| compound | symmetry | case | theory | remark | result | experimental value |
|---|---|---|---|---|---|---|
| Al1 Fe2 Mo1 | I4/mmm | - | GGA-PBEsol | - | density of states within about 0.4 eV of the Fermi energy 0.712 states/eV per atom; largest local magnetic moment (spin contribution) 0.981 μ_B | - |
| Ni3 Si1 W2 | P63/mmc | - | GGA-PBEsol | - | density of states within about 0.4 eV of the Fermi energy 0.942 states/eV per atom | - |
| Cr4 Mg1 S8 | R3m | +3% uniaxial strain parallel to [11-20] | LDA | doubtful: the average over energy may be far from the value at the Fermi level itself, and can even change the other way | density of states within about 0.4 eV of the Fermi energy 0.410 states/eV per atom | - |
| Co3 Ni1 Si8 | Pm-3m | - | GGA-PBEsol | - | density of states within about 0.4 eV of the Fermi energy 0.289 states/eV per atom | - |
| Nb5 P6 | P63/mcm | (0001) plane strained biaxially by +1.5% | AM05 | - | density of states within about 0.4 eV of the Fermi energy 0.458 states/eV per atom | - |
| Co6 Fe1 Pt7 | P4/mmm | (001) plane strained biaxially by -0.5% | GGA-PBE | - | density of states within about 0.4 eV of the Fermi energy 1.115 states/eV per atom; spin polarization P close to the Fermi level -58.86 %; largest local magnetic moment (spin contribution) 2.970 μ_B; strain energy per atom 0.681 meV atom⁻¹; average in-plane stress (σxx + σyy)/2 (tensile > 0) -1.684 GPa | - |
| Mg1 Mn6 Sn6 | P6/mmm | FM | GGA-PBEsol | - | density of states within about 0.4 eV of the Fermi energy 0.607 states/eV per atom; spin polarization P close to the Fermi level -29.08 %; largest local magnetic moment (spin contribution) 2.314 μ_B | Mg1 Mn6 Sn6 (P6/mmm): ordered moment 2.32 μB (powder, for Mn, 2 K, neutron diffraction) |
| TaNbP2 | P-6 | - | GGA-PBE | - | density of states within about 0.4 eV of the Fermi energy 0.391 states/eV per atom | - |